Simulation summary

Compound & Symmetry & Theory & Shear modulus [GPa] & Young's modulus [GPa] & Poisson ratio & Density [g/cm³] & Hydrostatic bulk modulus [GPa] & Universal anisotropy index & measured \\
\hline
Mg$_3$FeO$_4$ & P2$_1$/m, No. 11 & r2SCAN+U & 96.6 & 242 & 0.25 & 4.19 & 158 & 0.36 & Mg3FeO4 (alloy, Fm-3m): bulk modulus = 162 GPa (X-ray diffraction in a diamond anvil cell at 300 K) \\
Sc$_3$HfSn$_2$C$_2$ & P3m1, No. 156 & r2SCAN meta-GGA & 77.0 & 188 & 0.22 & 6.64 & 111 & 0.05 & - \\
Y$_3$MgC & Pm-3m, No. 221 & r2SCAN meta-GGA & 50.6 & 122 & 0.21 & 4.05 & 70.3 & 0.01 & - \\
Ba2YbRuO6 & Fm-3m & r2SCAN meta-GGA & 87.8 & 221 & 0.26 & 7.51 & 151 & 0.18 & - \\
Ti7TaC8 & Fm-3m & r2SCAN meta-GGA & 206 & 494 & 0.20 & 6.19 & 273 & 0.00 & - \\
Co$_2$Fe$_3$Nb(PO$_4$)$_6$ & R3, No. 146 & r2SCAN+U & 56.0 & 148 & 0.32 & 3.57 & 138 & 0.18 & - \\
BaP2 & P21/c & r2SCAN+rVV10 & 24.0 & 60.4 & 0.26 & 4.14 & 41.3 & 0.36 & - \\
Y$_4$AuAsTe$_2$ & P2/m, No. 10 & r2SCAN+rVV10 & 31.9 & 83.0 & 0.30 & 6.76 & 69.3 & 1.7 & - \\
Cd(CH$_4$N$_2$S)$_2$(SCN)$_2$·2H$_2$O & P-1, No. 2 & r2SCAN+rVV10 & 8.1 & 21.0 & 0.30 & 2.06 & 16.9 & 1.9 & - \\
VCo$_4$Ga$_5$ & P4/mmm, No. 123 & r2SCAN meta-GGA & 89.7 & 226 & 0.26 & 8.62 & 157 & 0.66 & - \\
Y$_4$PdS$_3$ & Cmmm, No. 65 & r2SCAN meta-GGA & 45.4 & 116 & 0.28 & 5.27 & 87.1 & 0.75 & - \\
Sc$_6$Ir$_7$Ga$_{16}$ & Fm-3m, No. 225 & r2SCAN meta-GGA & 47.2 & 128 & 0.35 & 9.63 & 145 & 1.7 & - \\
La3MnAlS7 & P63 & r2SCAN meta-GGA & 30.5 & 78.3 & 0.29 & 4.34 & 59.6 & 0.71 & - \\
Pt$_8$Ga$_2$As & P4/mmm, No. 123 & r2SCAN meta-GGA & 75.1 & 203 & 0.35 & 17.3 & 224 & 0.31 & - \\
Ta4MnSi3 & I4/mcm & r2SCAN meta-GGA & 110 & 280 & 0.27 & 11.9 & 203 & 0.42 & - \\
Sc$_3$N$_2$ & P-3m1, No. 164 & r2SCAN meta-GGA & 78.7 & 197 & 0.25 & 3.82 & 129 & 1.3 & - \\
YPdGa6 & P4/mmm & r2SCAN meta-GGA & 19.0 & 53.3 & 0.40 & 6.96 & 88.4 & 0.20 & - \\
MgRhP & P-62m, No. 189 & r2SCAN meta-GGA & 69.7 & 181 & 0.30 & 6.02 & 150 & 0.34 & - \\
Lu5Ge3 & P63/mcm & r2SCAN meta-GGA & 65.0 & 155 & 0.19 & 9.97 & 82.2 & 0.10 & - \\
La$_4$SnSb$_2$ & I-42d, No. 122 & r2SCAN+rVV10 & 28.1 & 72.3 & 0.29 & 6.65 & 56.6 & 0.23 & - \\
Zr$_6$NiSb$_2$ & P-62m, No. 189 & r2SCAN meta-GGA & 67.0 & 170 & 0.27 & 7.34 & 121 & 0.19 & - \\
Eu$_3$WO$_6$(BO$_3$) & P6$_3$, No. 173 & r2SCAN meta-GGA & 53.6 & 134 & 0.25 & 7.68 & 86.9 & 0.38 & - \\
InHf2(PO4)3 & R-3c & r2SCAN meta-GGA & 54.2 & 143 & 0.32 & 4.75 & 130 & 0.78 & - \\
CaIrAlSi$_2$ & I-4m2, No. 119 & r2SCAN meta-GGA & 70.3 & 177 & 0.26 & 6.22 & 123 & 0.16 & - \\